DFT results

Ba2ZrTiO6 (P4/mmm) was studied in DFT (PBE), where its volume equals 14.0 Å³ per atom.
Within DFT (PBE), TiMoN2 (P-6m2) (+1.2% uniaxial strain along [1-100]) is found to have a volume of 9.9 Å³ per atom.
Within DFT (PBEsol), Ta4Co6RhCu (Cm) is found to have a volume of 12.7 Å³ per atom.
Within DFT (PBE), Fe3AsO7 (R3m) (no spin) is found to have a volume of 11.2 Å³ per atom.
La5Pb3 (P63/mcm) was studied in DFT (PBE), where its volume equals 35.5 Å³ per atom.
W4Mo (C2/m) (+1.6% biaxial strain in the (100) plane) was studied in EAM (force field), where its volume equals 16.2 Å³ per atom.
MgGeSi2N4 (I-4) was studied in PET-OMat-S (machine-learned potential), where its volume equals 11.7 Å³ per atom.
In (I-43d) (-2% biaxial strain in the (001) plane) was studied in DFT (r2SCAN), where its volume equals 26.2 Å³ per atom. As measured, unstrained In (I4/mmm) has a volume of 25.49 Å³/atom (diffraction).